Formula, Symmetry, Case, Functional, Remark, Result, observed
chalcopyrite copper aluminum diselenide, -, -0.5% uniaxial strain along [001], HSE, -, average volume per atom 22 Å3/atom, unstrained CuAlSe2 (I-42d): volume = 21.54 Å³/atom (diffraction)
tetragonal Hf₃Mn₂Pd, "P4/mmm, No. 123", -, GGA-PBEsol, "doubtful: the average over energy may be far from the value at the Fermi level itself, and can even change the other way", electronic DOS in a window of about ±0.2 eV centered on the Fermi energy 0.537 states/eV per atom, -
trigonal Pb₃FeNb₂O₉, "P-3m1, No. 164", -, r²SCAN, -, E_f -2.1 eV per atom, -
trigonal Li₂MoF₆ (lithium hexafluoromolybdate(IV)), "P312, No. 149", -, HSE, -, net magnetic moment μ 0.2 μB per atom, -
rhombohedral AlB₆Sb₇, "R3, No. 146", -, HSE, -, theoretical density 5.802 g/cm³; mean distance to the closest neighbouring atom 2.291 angstrom; a-axis length 10.03 angstrom; c-axis lattice parameter 9.306 angstrom; d_avg (Sb site to first-shell neighbours) 2.283 angstrom, -
rhombohedral BeHgZn₂Se₄, "R3m, No. 160", "+3% uniaxial strain along [0001], other dimensions held", GGA-PBEsol, -, theoretical minimum direct energy gap 0.159 eV, -
tetragonal Sc₄Si₂N, "I4/mmm, No. 139", -, PET-OMat-S (machine-learned potential), -, E_f -1.0 eV per atom, -
CuPtNi2Al2, Amm2, -0.8% uniaxial strain along [001], HSE, -, electronic DOS in a window of about ±0.2 eV centered on the Fermi energy 0.284 states/eV per atom; ΔE vs. the undeformed cell 0.335 meV per atom; stress along the uniaxial loading direction (positive for tension) -1.137 GPa, -